Calculated properties

* rhombohedral GaAlSe3 in R-3c: PBEsol+D3(BJ) (remark: doubtful: it includes the strain energy of another functional's geometry) heat of formation -0.51 eV/atom
* tetragonal MnCuCd2 in P4/mmm: PBE volume per atom 17.2 Å^3/atom
* SnSe2, free-standing 2D crystal, -1.2% uniaxial strain in its plane, at right angles to a shortest lattice vector: WC electron affinity 5.29 eV
* monoclinic TiVWGe6 in P2, +2.4% uniaxial strain along [010]: PBE cell parameter a 4.861 Å, b 6.861 Å, lattice parameter c 4.871 Å, density ρ 8.468 g/cm³, average nearest-neighbor distance 2.672 Å, shortest center-to-vertex distance in the Ti coordination polyhedron 2.698 Å
* orthorhombic CaCO3 in Pnma, -1% biaxial strain in the (010) plane: PBE+D3(BJ) (remark: doubtful) hole effective mass (harmonic mean over directions) 2.855 m₀
* monoclinic IrPt3Si4 in Pm: PBE Debye temperature from elastic constants 343.1 K
* fluorite MgF2, -1% uniaxial strain along [110]: PBE (remark: without LO-TO splitting) highest-frequency Γ mode without LO–TO splitting 387 cm-1; vs measured: unstrained MgF2 (P42/mnm): highest zone-centre phonon 515 cm⁻¹ (polarized Raman scattering at room temperature)
* tetragonal InGa2P3 in I-4m2: PET-OMat-S (machine-learned potential) volume per atom 22.6 Å^3/atom
* SnSiO4 in C2221: PBE volume per atom 17.4 Å^3/atom
* rock-salt InSb in Fm-3m, +1% biaxial strain in the (001) plane: r2SCAN density ρ 6.858 g/cm³, average nearest-neighbor distance 3.031 Å, shortest center-to-vertex distance in the In coordination polyhedron 3.031 Å, distance from In to its farthest first-shell neighbor 3.074 Å, ε_⊥ (normal to the (001) plane) -0.437 %; vs measured: unstrained InSb (F-43m): density 5.77 g/cm³ (300 K)
* bcc Ag: PBEsol density ρ 10.69 g/cm³, average nearest-neighbor distance 2.792 Å, cell parameter a 3.224 Å, shortest distance between silver and a neighbouring atom 2.792 Å; vs measured: Ag (Fm-3m): density 10.5 g/cm³ (bulk)
* HfO2 in P42/nmc: LDA (remark: doubtful: it includes the strain energy of another functional's geometry) relative energy vs. the P21/c polymorph 38.82 meV per atom
* FePd in Pm-3m: PBE (remark: not the ground state) magnetic moment 1.72 Bohr magnetons per atom; vs measured: FePd (disordered fcc, Fm-3m): saturation moment per atom 1.5 μB (298 K, atomically disordered)
* RbAgO in I4/mmm, on the lattice of KAgO: r2SCAN average nearest-neighbor distance 2.267 Å, average distance from the Rb site to its 4 nearest neighbors 2.746 Å
* monoclinic HgP4 in P21/c: PBEsol transverse acoustic velocity v_T in polycrystalline form 2.006 km s⁻¹, Debye temperature from elastic constants 242.8 K
* trigonal MgZn3O4 in P3m1, +2% biaxial strain in the (0001) plane, other dimensions held: PET-OMAD-S (machine-learned potential) E_strain 8.987 meV per atom, average in-plane stress (tensile positive) 5.843 GPa